First-principles data

Formula, Symmetry, Case, measured, Method, Remark, Atomic volume [Å^3/atom]
rhombohedral InO3Sb, R3m, at 1.5 GPa, -, DFT-LDA, -, 15.1
ZrSn2S4Se2, Cm, -, -, HSE06+D3(BJ), -, 22.9
hexagonal FeGa2Si, P63/mmc, -3.6% biaxial strain in the (0001) plane, -, r2SCAN+rVV10+SOC, -, 12.7
trigonal IrO6RhSr, P312, -, -, DFT-LDA, doubtful, 13.1
Cd4Se3Te, P3m1, -, -, DFT (PBEsol), -, 29.6
cubic Ag4PdSr, F-43m, -, -, MACE-MPA-0 (machine-learned potential), -, 21.1
tetragonal Ge2NiRuSr, I-4m2, -3% biaxial strain in the (001) plane, -, DFT (r2SCAN), -, 18.3
tetragonal Al2LaZn2, I4/mmm, -, volume 20.29 Å³/atom (diffraction), hybrid DFT (HSE06), -, 20.0
rhombohedral CGeSi3, R3m, -, -, r2SCAN+rVV10, -, 16.4
diyttrium carbide electride, R-3m, -, volume 22.71 Å³/atom (diffraction), PET-OMat-S (machine-learned potential), -, 22.9
trigonal Al2As3B, P3m1, at 4.5 GPa, -, DFT (r2SCAN), -, 19.0
Pb3Ge5, Pmm2, -, -, DFT-LDA, -, 27.2
antiperovskite Sr3SnO, Pm-3m, +1.6% uniaxial strain along [001], -, HSE12, -, 27.5
monoclinic Ag2Br4Pb, C2/m, +1.5% biaxial strain in the (010) plane, -, hybrid DFT (HSE06), -, 34.9
trigonal Cd5Cu, P-3m1, -, -, r2SCAN+SOC, -, 19.7
hexagonal AlAsCaO, P63mc, -, -, MS-PBEl, -, 19.2
tetragonal thallium lead iodide, I4/mcm, -, TlPbI3 (Cmcm): volume 40.81 Å³/atom (diffraction), DFT-LDA, -, 41.9
tetragonal AgHf2Pd3, P4mm, -, -, MACE-MPA-0 (machine-learned potential), -, 17.7
rhombohedral Cu3GeSr2, R-3m, -, -, optB88-vdW, -, 20.2
tetragonal LaSn2Y, P4/mmm, -, -, r2SCAN+SOC, -, 28.8
tetragonal CuMo7, P4/mmm, -, -, DFT (PBEsol), -, 15.0
cubic GeLiOsV, F-43m, -, -, DFT (r2SCAN), -, 13.1
orthorhombic CdO2Sr, Pnma, -, -, r2SCAN+D3(BJ)-ATM, -, 15.0
tetragonal bismuth oxyselenide, I4/mmm, -, volume 18.49 Å³/atom (diffraction), PET-OMat-S (machine-learned potential), -, 19.1
trigonal GeS2SnTe2, P3m1, -, -, r2SCAN+D3(BJ), -, 25.9
orthorhombic Ge5Sn3, Pmm2, -, -, hybrid DFT (HSE06), -, 27.3
In5N4P, R3m, at 10 GPa, -, GFN1-xTB (tight binding), -, 17.1
tetragonal AlLaLi2O4, I-42m, +0.8% biaxial strain in the (110) plane, -, DFT-LDA, -, 10.9
rhombohedral As4Ga4InSb, R3m, -, -, DFT (r2SCAN), -, 25.1
trigonal Al3Ga2InSb6, P3m1, at 3 GPa, -, r2SCAN+D3(BJ)+SOC, -, 28.3
cubic CuIrSc2, Fm-3m, -, -, PET-OMat-S (machine-learned potential), -, 17.0
tetragonal MgTi2Zr, P4mm, -, -, LAK, -, 20.7